r2SCAN+D3(BJ) gives Al$_5$P$_2$As$_3$ [Imm2] (remark: doubtful: it includes the strain energy of another functional's geometry) a formation energy from the elements of -0.65 eV atom⁻¹.
HSE predicts that Rb$_2$CdF$_4$ [I4/mmm] has a formation energy from the elements of -2.61 eV atom⁻¹.
WC predicts that Tl$_2$ZrCl$_4$Br$_2$ [C2/m] has a hole effective mass (harmonic mean over directions) of 1.413 m0, an isotropic shear modulus μ (Hill approximation) of 3.79 GPa, a Young's modulus E in the Hill approximation of 10.44 GPa, an isotropic Poisson ratio (VRH) of 0.376 and a longitudinal sound velocity v$_l$ (polycrystalline) of 1.939 km s⁻¹.
r²SCAN predicts that a neutral Cu vacancy (site 3 of 3) in Ni2Cu5Al [Pbam] (32-atom cell) has a N(E) within ~0.4 eV of E$_F$ of 0.335 states/eV per atom.
GGA-PBEsol predicts that the (110) Zr$_5$Ru$_4$Ni surface [P4/mmm] (slab thickness = 9.1 Å) has a surface formation energy of 2.12 J/m^2.
r²SCAN gives ScNiSn [F-43m] a mean atomic volume of 19.3 Å³/atom. As measured, ScNiSn (Pnma) has a volume of 18.03 Å³/atom (diffraction).
GGA-PBEsol gives Mg$_3$AlPb$_{11}$S$_{15}$ [Cm] a lattice parameter a of 6.985 angstrom, a unit-cell edge length b of 11.93 angstrom and a lattice parameter c of 16.96 angstrom.
LDA predicts that the (010) surface of SrCaO4 [C2/m] (9.5 Å film) (remark: doubtful: it includes the strain energy of another functional's geometry) has a surface formation energy of 0.76 J/m^2.
r²SCAN predicts that a neutral As vacancy (site 3 of 3) in Ga7P2As3Sb2 [P1] (28-atom cell, from the pure elements) has a defect formation energy of 3.36 eV.
r2SCAN+D3(BJ) predicts that a two-dimensional crystal of Mo$_2$S$_3$Te [C2/m] (3 layers thick) has a calculated energy band gap of 0.72 eV.
DD-r2SCANH gives substitutional Ir on the vanadium site in tetragonal scheelite BiVO$_4$ (1 in every 4 substituted) (remark: doubtful: the moment doesn't fit the electron count, so bands are partly filled on this k-mesh) a calculated maximum bandgap in the neighbourhood of the Fermi energy of 0.324 eV, a calculated electronic gap between occupied and empty levels of 0.000 eV, a total spin magnetic moment of the cell of 1.248 Bohr magnetons and a maximum site-projected spin moment of 0.716 Bohr magnetons.
r²SCAN predicts that substitutional Ni on the Pd site (site 1 of 7) in Mo$_3$Pd$_{13}$ [Amm2] (1 in every 26 substituted) has an energy of substitution of 0.38 eV.
r²SCAN gives a (110) slab of SrCaMgP$_2$ (ca. 8 Å thick, in the ordered crystal's own setting, outermost Ca sites occupied by Cd) a conduction band minimum below the vacuum level of 2.77 eV.
r²SCAN predicts that the (11-20) surface of Ru [R-3m] (6.7 Å film) has an electron work function of 4.48 eV. Experimentally, Ru (hcp, P63/mmc) has a work function of 4.71 eV (298 K).
GGA-PBEsol gives substitutional Zn on the Au site (6-fold site) in Au$_7$InSn$_2$Sb$_2$ [Fmmm] (1 in every 14 substituted) a N(E) within ~0.4 eV of E$_F$ of 0.426 states/eV per atom.
HISS gives a neutral Ru antisite on the W site in WRu$_3$Ge$_4$ [R3] (supercell of 32 atoms) a N(E) within ~0.4 eV of E$_F$ of 0.333 states/eV per atom.
HSE predicts that V$_4$W$_5$ [C2/m] has a calculated energy band gap of 0.00 eV.
HSE predicts that substitutional S on the N site in cubic antiperovskite Sr$_3$NBi (1 in every 7 substituted) has a calculated maximum bandgap in the neighbourhood of the Fermi energy of 1.111 eV and a calculated electronic gap between occupied and empty levels of 0.000 eV. When undoped Sr3NBi (Pm-3m) is measured, the band gap is 0.89 eV (powder, diffuse reflectance).
r²SCAN gives substitutional Nb on the Zr site (site 3 of 3) in Zr$_5$C$_3$N$_2$ [C2/m] (1 in every 15 substituted) a lattice parameter a of 5.695 angstrom, a unit-cell edge length b of 3.288 angstrom, a lattice parameter c of 13.56 angstrom, an average distance from the dopant site to its 6 nearest neighbors of 2.284 angstrom and a volume change per atom of -0.906 %.
PET-OMat-S (machine-learned potential) predicts that Cd8MgSnS2Te4Se4 [P2/m] has a formation energy from the elements of -0.45 eV atom⁻¹.
rMS-RPBEl predicts that the (111) vacancy-ordered double perovskite Cs$_2$HfBr$_6$ surface [Fm-3m] (slab thickness = 18.7 Å) has a calculated lowest direct bandgap of 3.694 eV.
GGA-PBEsol gives the (010) PtNi$_3$ surface [C2/m] (slab thickness = 5.2 Å) a magnetic moment of 0.65 μB per atom.
r²SCAN predicts that a neutral missing Zn atom (site 3 of 3) in Cd$_4$Zn$_3$Te$_7$ [Imm2] (supercell of 28 atoms) has a mean outward NN displacement Δr around the defect of -0.114 angstrom and a greatest distance moved by any host atom of 0.148 angstrom.
PBEsol+DMFT gives Ca$_2$CoNi$_3$P$_4$ [P-4m2] a long-time d-shell moment in the paramagnet (maximum over sites) of 0.483 Bohr magnetons and a largest unscreened (instantaneous) d-shell local moment of 1.470 Bohr magnetons.